{"formula": "Ni1 Ru1 Sc2", "sg": "P4/mmm", "xc": "GGA-PBEsol", "formation energy [eV/atom]": -0.56}
{"formula": "Pb2ZnMoO6", "sg": "I4/m", "xc": "r²SCAN", "volume [Å³/atom]": 12.7}
{"formula": "Al1 Ca2 Ga1 N2", "sg": "I-4m2", "xc": "PET-MAD-S 1.6 (machine-learned potential)", "transverse speed of sound in a polycrystal [km/s]": 3.814, "elastic Debye temperature [K]": 500.2}
{"formula": "Sb3 Te4", "sg": "R-3m", "case": "under 4.5 GPa", "xc": "r2SCAN+D3(BJ)", "change in volume [%]": -8.513}
{"formula": "H1 K1 Se1", "sg": "Cc", "xc": "GGA-PBEsol", "lowest optical phonon at the zone centre (negative if imaginary) [cm⁻¹]": 32.03, "mean electronic relative permittivity": 2.473, "onset of strong absorption (10 per μm) [eV]": 4.749, "reflectance at 589 nm [%]": 7.580, "refractive index at 589 nm": 1.760, "extinction coefficient at 589 nm": 0.000}
{"formula": "Bi1 Cu1 Rb5 Sb1", "sg": "R3m", "xc": "ωB97X", "calculated band gap [eV]": 4.54}
{"formula": "Ce2 In8 Pd1", "sg": "P4/mmm", "case": "under 4 GPa", "xc": "vdW-DF2", "calculated band gap [eV]": 0.00, "expt.": "Ce2 In8 Pd1 (P4/mmm) at ambient pressure: band gap = 0 eV (a metal, no gap)"}
{"formula": "barium zincate", "sg": "P4/nmm", "xc": "GGA-PBEsol", "volume [Å³/atom]": 14.8, "expt.": "BaZnO2 (P3121): volume = 16.84 Å³/atom (diffraction)"}